Task: estimate the HSE result for B5PAs3Sb (space group R3m) (+1% biaxial strain in the (10-10) plane).
Answer: theoretical direct gap Eg,dir 2.274 eV, strain energy Es 3.048 meV atom⁻¹ and average in-plane normal stress (+ tensile, − compressive) 3.489 GPa

Q: What does r²SCAN give for Li2MgGeSe4 (space group I-42m)?
A: The formation energy from the elements is -1.06 eV/atom.

Q: What does SevenNet-0 (machine-learned potential) give for PdMo3 (space group Pm-3n) (on the lattice of Nb3Pd)?
A: The VRH shear modulus G is 22.91 GPa, the modulus of elasticity (Hill average) is 65.40 GPa, the elastic stiffness c11 is 255.0 GPa, the elastic stiffness c12 is 97.10 GPa, the elastic stiffness c44 is 6.53 GPa and the Hill-averaged Poisson ratio is 0.427.

Q: What does GGA-PBEsol give for AgBC4N4 (space group P-43m) (+1.6% biaxial strain in the (001) plane)?
A: The volume is 18.4 Å³/atom.

Q: What does vdW-DF3-opt1 give for In7Te (space group Fm-3m)?
A: The theoretical energy band gap is 0.00 eV.

Task: estimate the HSE result for Lu6TeO12 (space group R-3).
Answer: formation energy from the elements -3.25 eV/atom

Task: estimate the HSE result for Ag3PS4 (space group Pmn21) (+6.75% shear strain between [001] and [010]).
Answer: theoretical direct gap Eg,dir 2.288 eV, strain energy Es 3.915 meV atom⁻¹ and shear stress component 0.849 GPa
In the lab, unstrained Ag3PS4 (Pmn21) shows an optical gap of 2.43 eV (at room temperature, by diffuse reflectance).

Q: What does PET-OMat-S (machine-learned potential) give for In2NiCo2 (space group R3m) (remark: without LO-TO splitting)?
A: The highest Γ-point phonon frequency is 210 cm^-1.

Q: What does PET-MAD-S 1.6 (machine-learned potential) give for CsKH2Br4 (space group I422)?
A: The volume is 31.8 Å³/atom.

Q: What does r²SCAN+D3(BJ) give for HfGeSeTe3 (space group Cmc21) (at 2 GPa)?
A: The theoretical energy band gap is 0.41 eV.

Task: estimate the r²SCAN result for CoRu3Ta4 (space group I4/mmm).
Answer: cell parameter a 4.333 angstrom, c-axis length 13.22 angstrom, calculated density 14.54 g/cc and ⟨dNN⟩ 2.712 angstrom

Q: What does PET-MAD-S 1.6 (machine-learned potential) give for Al2CuS3I (space group Cm) (+1.5% uniaxial strain along [100])?
A: The volume is 22.5 Å³/atom.

Q: What does PET-OMat-S (machine-learned potential) give for WAs (space group I41md)?
A: The lowest Γ-point phonon frequency excluding acoustic modes (imaginary reported as negative) is 98.14 cm^-1.

Q: What does GGA-PBEsol give for Ag2Rh5Mn (space group I4/mmm) (on the lattice of MnRh5Cu2)?
A: The ⟨dNN⟩ is 2.557 angstrom and the ⟨dNN⟩ (Ag site, 12-fold coordination) is 2.686 angstrom.

Task: estimate the WC result for Ba2AsTaO6 (space group Fm-3m).
Answer: electron effective mass m* 0.64 m0

Q: What does r²SCAN+D3(BJ) give for AuAgBr4 (space group C2/m) (remark: doubtful: the gap is so narrow that the bands may be inverted)?
A: The hole effective mass mh* harmonically averaged over directions is 0.832 m0.

Task: estimate the r²SCAN result for FeCoLiO3 (space group C2).
Answer: ⟨dNN⟩ (Co site, 6-fold coordination) 2.032 angstrom

Task: estimate the SevenNet-l3i5+D3(BJ) (machine-learned potential) result for Hf2TeSH2Br2 (space group Pm).
Answer: formation energy from the elements -1.24 eV/atom

Q: What does HSE06+D3(BJ) give for C4MnNSe5 (space group C2/c)?
A: The theoretical energy band gap is 1.58 eV.

Task: estimate the r²SCAN result for TaWSiGe3 (space group C2).
Answer: ⟨dNN⟩ (Ta site, 14-fold coordination) 2.929 angstrom

Q: What does GGA-PBEsol give for corundum-type Ta2Mg4O9 (+1% biaxial strain in the (11-20) plane)?
A: The cell parameter a is 5.189 angstrom, the c-axis length is 14.15 angstrom, the calculated density is 6.123 g/cc, the ⟨dNN⟩ is 1.970 angstrom, the shortest O–neighbor distance in the first coordination shell is 1.906 angstrom and the d_max from O to its first coordination shell is 2.213 angstrom.
When unstrained Ta2Mg4O9 (P-3c1) is measured, a = 5.165, c = 14.046 Å (diffraction).

Q: What does HSE give for PbMn2Cl6 (space group P-31m) (+1% uniaxial strain along [0001])?
A: The theoretical energy band gap is 4.12 eV.

Q: What does GFN1-xTB (tight binding) give for HgPb6STe6 (space group R3m)?
A: The volume is 28.5 Å³/atom.

Q: What does r²SCAN give for Zn2Hg2STe3 (space group R3m)?
A: The cell parameter a is 4.356 angstrom, the c-axis length is 43.19 angstrom, the calculated density is 6.645 g/cc and the ⟨dNN⟩ is 2.624 angstrom.

Q: What does GGA-PBEsol give for SnZnAu2Sr (space group F222) (I-4m2 order)?
A: The electronic DOS in a window of about ±0.4 eV centered on the Fermi energy is 0.459 states/eV per atom.

Q: What does GGA-PBEsol give for ZnMn3C2 (space group P63/mmc) (no spin)?
A: The volume is 9.7 Å³/atom.

Q: What does r²SCAN give for NpBr3 (space group P63/m) (+1.6% biaxial strain in the (0001) plane)?
A: The magnetic moment per atom is 1.00 μB/atom.

Task: estimate the GW (G0W0@r²SCAN) result for ZnSnS2 (space group P63mc).
Answer: theoretical energy band gap 1.80 eV

Task: estimate the HSE result for AuAgK2Rb2As2 (space group Pm).
Answer: formation energy from the elements -0.49 eV/atom

Task: estimate the GGA-PBEsol result for TaPd2Au (space group I4/mmm) (on the lattice of TaPd2Cu).
Answer: θD from the mean sound velocity 364.3 K

Q: What does HSE give for NbTiC (space group P3m1) (P3m1 order with 50% unlike pairs)?
A: The electronic DOS in a window of about ±0.4 eV centered on the Fermi energy is 0.642 states/eV per atom.

Task: estimate the r²SCAN result for Nb5Ga3C (space group P63/mcm).
Answer: calculated density 8.238 g/cc, ⟨dNN⟩ 2.490 angstrom, cell parameter a 7.728 angstrom, c-axis length 5.345 angstrom and ⟨dNN⟩ (Ga site, 11-fold coordination) 2.827 angstrom